Simulation summary

crystal & symmetry & case & experiment & functional & remark & result \\
\hline
NaTaO2 & R3m & - & - & DD-r²SCANH & - & theoretical direct gap E_g,dir 2.970 eV \\
NaHg2GaSe3S & Cm & on the lattice of AgHg2GaSe3S & - & r2SCAN & - & theoretical direct gap E_g,dir 0.893 eV \\
spinel Ge2SiN4 & - & -2.25% biaxial strain in the (001) plane, other dimensions held & - & HSE06@PBE & - & theoretical direct gap E_g,dir 2.964 eV \\
In3GaTeSe3 & R3m & -0.8% uniaxial strain along [11-20] & - & PBEsol+D3(BJ) & - & theoretical direct gap E_g,dir 0.178 eV \\
Ga4AlP2As3 & Imm2 & - & - & GW (G₀W₀@HSE06) & - & theoretical direct gap E_g,dir 2.212 eV \\
Cu3AgAl4O8 & R-3m & - & - & r²SCAN+D4 & - & theoretical direct gap E_g,dir 2.075 eV \\
Sc2CI2 & P-3m1 & - & - & HSE06+D3(BJ) & - & theoretical direct gap E_g,dir 1.936 eV \\
wurtzite cadmium monosulfide & - & +2% biaxial strain in the (10-10) plane, other dimensions held & unstrained CdS (wurtzite, P63mc): band gap 2.42 eV (at Γ) & HSE06@PBE & - & theoretical direct gap E_g,dir 1.967 eV \\
Hf2Zr2Se7Te & Pm & +1.5% uniaxial strain along [100], other dimensions held & - & HSE06+D3 & - & theoretical direct gap E_g,dir 0.524 eV; strain energy 1.929 meV per atom; axial stress under uniaxial loading (tensile positive) 1.598 GPa \\
Cs3H2F & I4/mmm & - & - & mTASK & - & theoretical direct gap E_g,dir 6.428 eV \\
cubic caesium lead chloride & Pm-3m & -1% biaxial strain in the (001) plane & - & PBEsol+D3(BJ) & - & theoretical direct gap E_g,dir 1.661 eV \\
Na2LiCa6N3Se3 & C2/m & +3% biaxial strain in the (100) plane & - & LDA & - & theoretical direct gap E_g,dir 0.689 eV \\
Ru3OsTe4Se4 & C2/m & - & - & HSE12s & - & theoretical direct gap E_g,dir 0.862 eV \\
ZrP2O6H2 & P-3m1 & on the lattice of ZrP2O6F2 & - & r2SCAN & - & theoretical direct gap E_g,dir 4.900 eV \\
Ag4CuBr5 & R3m & - & - & HSE06 & - & theoretical direct gap E_g,dir 2.057 eV \\
barium aluminum oxide (BaAl2O4) & P6322 & -2.4% biaxial strain in the (0001) plane & unstrained BaAl2O4 (P63): band gap 5.8 eV (approximate) & vdW-DF-cx & - & theoretical direct gap E_g,dir 4.490 eV \\
YLuAl2O6 & P4/mmm & on the lattice of LaLuAl2O6 & - & rev-vdW-DF2 & - & theoretical direct gap E_g,dir 3.172 eV \\
CN2OTe2 & P212121 & - & - & HSE06+D3(BJ) & - & theoretical direct gap E_g,dir 1.153 eV; median energy of optical excitations 3.873 eV \\
C4H8N10O8 & P-1 & at 3 GPa & - & SOGGA & - & theoretical direct gap E_g,dir 2.683 eV \\
Ca2Cu2PAs & P-6m2 & - & - & rSCAN & doubtful: the gap is so narrow that the bands may be crossed or inverted & theoretical direct gap E_g,dir 0.976 eV \\
AsFCl2 & Cm & at 1 GPa & - & PBE0 & - & theoretical direct gap E_g,dir 5.256 eV \\
C20H17ClN2O4 & P1 & - & - & PBEsol0 & - & theoretical direct gap E_g,dir 4.987 eV \\
C10H10Br4N2Pt & C2/m & on the lattice of C10H10Cl4N2Pt & - & rVV10 & - & theoretical direct gap E_g,dir 0.724 eV \\
Ag2CdSiS3Te & Cm & +2.4% biaxial strain in the (001) plane, other dimensions held & - & HSE03 & - & theoretical direct gap E_g,dir 1.422 eV \\
Li2MgI4 & Cmmm & - & - & LDA & - & theoretical direct gap E_g,dir 3.406 eV \\
ZrPt2S6 & C2/m & -0.5% uniaxial strain along [010] & - & HSE06+D3 & - & theoretical direct gap E_g,dir 1.967 eV; strain energy 0.288 meV per atom; axial stress under uniaxial loading (tensile positive) -0.855 GPa \\
alpha-elemental nitrogen & Pa-3 & +2.25% shear strain between [001] and [110] & N2 (Pa-3): optical gap 8.5 eV (film, 6 K, VUV absorption) & LDA & - & theoretical direct gap E_g,dir 6.971 eV \\
YIn3AlN5 & Imm2 & on the lattice of ScIn3AlN5 & - & DD-PBE0 & - & theoretical direct gap E_g,dir 1.588 eV \\
K3SbO4 & P-43n & -4.5% biaxial strain in the (001) plane & - & HSE06 & - & theoretical direct gap E_g,dir 4.586 eV; strain energy 22.39 meV per atom; avg. in-plane stress (+ = tension) -3.968 GPa \\
LiAgIn2Sn2Se8 & Imm2 & - & - & rSCAN & - & theoretical direct gap E_g,dir 0.631 eV \\
carbon diselenide (CSe2) & Cmce & - & - & LDA & - & theoretical direct gap E_g,dir 1.373 eV \\
CsKCa2Sb2 & P4mm & on the lattice of CsKCa2Bi2 & - & r2SCAN & - & theoretical direct gap E_g,dir 1.885 eV \\